Computed values

| formula | space group | system | theory | result | observed |
|---|---|---|---|---|---|
| Rb2GeH5F | No. 107 | lattice parameters set to Rb2SiH5F values | HSE06 | calculated E_g (direct) 3.342 eV; G_VRH 8.94 GPa; polycrystalline Young's modulus (Hill) 23.17 GPa; C11 34.44 GPa; C12 13.40 GPa; C13 12.64 GPa | - |
| Al2CoSn | No. 194 | lattice parameters set to Mg2CoSn values | PBEsol | net magnetization 0.15 μB per atom | - |
| CoAuCuBi3 | No. 164 | - | BLYP | density of states within about 0.4 eV of the Fermi energy 0.706 states/eV per atom | - |
| C34H30N4S2 | No. 2 | external pressure of 4 GPa | r2SCAN+D3(BJ) | average volume per atom 7.9 Å³/atom | C34H30N4S2 (P-1) at ambient pressure: volume 10.35 Å³/atom (293 K, diffraction) |